Calculated properties

1. Ga6InTl3Mg6 [C2, no. 5]: MACE-MPA-0 (machine-learned potential) E_f -0.05 eV atom⁻¹
2. Sn2Ir [Fm-3m, no. 225]: optB86b-vdW (remark: doubtful: it includes the strain energy of another functional's geometry) E_f -0.31 eV atom⁻¹
3. ZnSc6Te2 [P-62m, no. 189]: BEEF-vdW (remark: doubtful: it includes the strain energy of another functional's geometry) E_f -0.59 eV atom⁻¹
4. NiFeMo6Nb8 [Fmmm, no. 69]: MACE-MPA-0 (machine-learned potential) E_f -0.10 eV atom⁻¹
5. Cd2Zn4STe4Se [Cm]: HSE06 hybrid DFT E_f -0.65 eV atom⁻¹
6. Sr2HfS4 [Pbam]: rev-vdW-DF2 (remark: doubtful: it includes the strain energy of another functional's geometry) E_f -2.13 eV atom⁻¹
7. Ni2Co [P-3m1, no. 164]: rVV10 (remark: doubtful: it includes the strain energy of another functional's geometry) E_f 0.02 eV atom⁻¹
8. Sn3Co2Y3 [C2/m, no. 12]: DFT (PBEsol) E_f -0.57 eV atom⁻¹
9. AuYO2 [P63/mmc, no. 194]: DFT (PBEsol) E_f -2.31 eV atom⁻¹
10. Cs2UBr6 [Fm-3m]: DFT (PBEsol) E_f -1.70 eV atom⁻¹
11. dizirconium silicide [P-62m, no. 189]: DFT (PBEsol) E_f -0.78 eV atom⁻¹ [lab value: Zr2Si (CuAl2 type, I4/mcm): formation enthalpy = -50 kcal/mol (298 K)]
12. corundum-type Nb2Mg4O9: SCAN (remark: doubtful: it includes the strain energy of another functional's geometry) E_f -3.10 eV atom⁻¹ [lab value: formation enthalpy = -4424 kJ/mol, or -3.057 eV/atom (powder, DSC heat of reaction of MgO with Nb2O5)]
13. Sr8Si3GeO16 [P1, no. 1]: r2SCAN meta-GGA E_f -3.19 eV atom⁻¹
14. Pt3Ca4 [R-3m, no. 166]: MS-B86bl E_f -0.69 eV atom⁻¹
15. CoMg8 [P-62m]: PET-OMat-S (machine-learned potential) E_f 0.07 eV atom⁻¹
16. WLi2NaO3F3 [R3, no. 146]: r2SCAN meta-GGA E_f -2.79 eV atom⁻¹